DD-r2SCANH with spin-orbit coupling predicts that BeGe₃O₇ [Cmcm] has an Eg^dir − Eg (DD-r2SCANH) of 0.06 eV.
r2SCAN+rVV10 gives La4GeSe3 [Pm-3m] a density ρ of 6.25 g/cc, an energy above the lowest-energy combination of other phases of 9 meV per atom, an atomisation energy per atom of 5.65 eV per atom and an electronic density of states at the Fermi level N(EF) of 0.44 per eV per atom.
a photodiode's simulation (drift-diffusion, with HSE06's gap and carriers and r2SCAN's spectrum) gives PbGa₂O₅ [C2/c] (wavelength: 355, thickness: 2000, diameter: 80, bias: 5, gap: HSE06, bands: hse06) a photodetector bandwidth of 6.69 GHz, a quantum efficiency η at λ = 355 nm of 100 %, a bandwidth-efficiency product (BEP) of 6.69 GHz and a photodiode saturation current density of 862.2 A/cm².
r²SCAN predicts that SrRh₂Si₂ [I4/mmm] has a cell volume per atom of 18 Å³/atom.
r2SCAN+rVV10 predicts that ScAsS₃ [P2₁/m] has a density ρ of 3.27 g/cc and an atomisation energy per atom of 4.40 eV per atom.
r2SCAN+rVV10 with independent particles and HSE06's gap, at long wavelengths predicts that LiVS2 [P63/mmc] has a static birefringence Δn (IPA) of 0.959 and a long-wavelength refractive index (IPA) of 3.38.
r2SCAN+rVV10 gives CdPdO₃ [Cmcm] a formation energy of -0.9 eV per atom.
r2SCAN+D4 predicts that platinum(IV) sulfide (PtS₂) [R-3m] has a calculated Eg (direct) of 1.40 eV.
r²SCAN predicts that CsBe2I5 [P31m] has a bulk elastic modulus of 10 GPa.
r2SCAN+rVV10 predicts that the (01-18) face of LuCuZn₂Te₄ [R3m] has a specific surface energy of 0.4 J m⁻².
HSE gives CdGe₂Se [Pmm2] a calculated Eg of 0.5 eV.
Boltzmann equation in r2SCAN gives ScTi(BO3)2 [P2/c] (temperature: 300, grain: 20) (remark: without scattering by spins) an average lattice thermal conductivity at room temperature from the Boltzmann transport equation with r2SCAN of 12.94 W/m·K, a lattice thermal conductivity along the least conductive direction at room temperature (BTE, r2SCAN) of 12.28 W/m·K, a ratio of largest to smallest principal lattice thermal conductivity at room temperature from the phonon Boltzmann equation at the r²SCAN level of 1.13 and an average lattice thermal conductivity at room temperature for a grain size of 20 nm (r2SCAN) of 6.1 W/m·K.
r2SCAN+rVV10 gives AgGa₃ [Pmm2] a calculated Eg of 0.0 eV.
r²SCAN gives the (103) surface of MgSi3P2 [I-4m2] (remark: may be polar) a specific surface energy of 1.1 J m⁻².
r²SCAN gives NaLiGeP2 [P2/m] a shear modulus G of 25 GPa and a modulus of elasticity in tension of 62 GPa.
r2SCAN+rVV10 predicts that TlGa₁₃Te₂₀ [R3] has a density ρ of 5.66 g/cc, an energy above the lowest-energy combination of other phases of 49 meV per atom and an atomisation energy per atom of 3.04 eV per atom.
r²SCAN gives the (1 0 0) face of CaZn₃O₄ [Pmn2₁] an ionization potential of 4.8 eV.
r2SCAN+U gives iron(III) antimonate (FeSbO₄) [Pbcn] a largest atom-resolved magnetic moment of 4.05 μ_B, a μ_0M_s of 0.00 T and an energy of the lowest non-ferromagnetic order relative to the ferromagnetic state of -89 meV per magnetic atom.
r²SCAN predicts that Y₃Zn₂Al₂Ge₄As [R3m] has a bulk elastic modulus of 80 GPa.
r2SCAN+rVV10 predicts that Cu2HfTe3 [C2/m] has a net magnetization of 0.0 Bohr magnetons per atom.
r²SCAN gives TiBeB [P6₃/mmc] a r2SCAN electron-phonon resistivity at room temperature in the lowest-resistivity direction of 13.98 μΩ·cm, a r2SCAN electrical resistivity anisotropy ratio (max/min) of 1.01, an electrical resistivity due to phonon scattering at 77 K, calculated with Ziman's formula and the r2SCAN functional of 0.78 μΩ·cm, a temperature coefficient of resistivity (TCR) due to electron-phonon scattering at room temperature of 0.478 % per K, a Drude relaxation time at room temperature (r2SCAN) of 12.1 fs and an unscreened plasma frequency ωp from the r²SCAN functional of 5.37 eV.
r2SCAN+rVV10 gives cuprous selenide (Cu₂Se) [Pca2₁] a net magnetization of 0.0 Bohr magnetons per atom.
Boltzmann equation in PET-MAD, on a structure that the potential relaxed and DFT didn't predicts that LiGaO2 [R-3m] (temperature: 300) has an average phonon thermal conductivity at room temperature from Boltzmann transport with an ML potential of 9.87 W/m·K, a κph at room temperature along the most thermally conductive direction, from the BTE using a machine learning potential (MLP) of 11.97 W/m·K, a MLIP-BTE phonon thermal conductivity at room temperature, minimised over all directions of 5.68 W/m·K, a κL,max/κL,min at room temperature (MLIP, BTE) of 2.11, a mean lattice contribution to the thermal conductivity at room temperature with all elements monoisotopic (Boltzmann equation, machine-learnt potential) of 9.99 W/m·K and a MLIP-predicted mean relative line width of the phonon modes at room temperature from the Peierls-Boltzmann equation of 3.80 %. As measured, LiGaO2 (Pna21) has a thermal conductivity of 17 W/(m K) (single crystal, 295 K, 3-omega).
r²SCAN predicts that the (0 2 1) face of Y₃GaTe₆ [Cmc2₁] has a specific surface energy of 0.4 J m⁻².